First-principles data

Compound, Symmetry, Case, Theory, Remark, Maximum zone-center phonon frequency (no LO-TO splitting) [cm^-1], lab value
niobium vanadium oxide NbVO5, Cm, "biaxial ε_∥ = -0.8%, (001) plane", GGA-PBEsol, without LO-TO splitting, 976, -
aluminum dichloride (AlCl2), Pnna, same cell size and shape as GaCl2, PET-OMat-S (machine-learned potential), without LO-TO splitting, 498, -
tantalum tungsten molybdenum nitride TaWMo2N4, P3m1, -, PET-MAD-S 1.6 (machine-learned potential), without LO-TO splitting, 762, -
Pb2SSe, Pmm2, -, GGA-PBE, without LO-TO splitting, 99, -
cubic Laves phase SrPd2, Fd-3m, -, r²SCAN, without LO-TO splitting, 214, -
wurtzite indium nitride, P63mc, under uniaxial strain of -1.5% in the [0001] direction, GFN1-xTB (tight binding), without LO-TO splitting, 434, "InN (F-43m): highest zone-centre phonon 457 cm⁻¹ (film, Raman scattering)"
La2ZnHfO6, Fm-3m, -, MACE-MPA-0 (machine-learned potential), without LO-TO splitting, 806, -
merenskyite (palladium ditelluride), -, shear strain of +2.25% between the [1-100] and [0001] directions, GGA-PBEsol, without LO-TO splitting, 186, -
cesium niobium aluminum carbide Cs3NbAl2C3, P-62m, -, SevenNet-l3i5 (machine-learned potential), without LO-TO splitting, 740, -
Ga5P3As2, R3m, -, GFN1-xTB (tight binding), without LO-TO splitting, 335, -
Hf2ZrCN2, Imm2, -, PET-OMAD-S (machine-learned potential), without LO-TO splitting, 622, -
potassium lanthanum chromium oxide KLaCrO3, Imm2, -, MACE-MPA-0 (machine-learned potential), not the ground state; without LO-TO splitting, 505, -
HfTiW2N4O4, Cm, -, PET-OMat-S (machine-learned potential), without LO-TO splitting, 885, -
Ga2NSb, P-4m2, -, GGA-PBEsol, without LO-TO splitting, 420, -
sodium lithium phosphide NaLi5P2, P3m1, -, LDA, without LO-TO splitting, 480, -
L12 MnNi3, Pm-3m, -, GGA-PBE, without LO-TO splitting, 282, -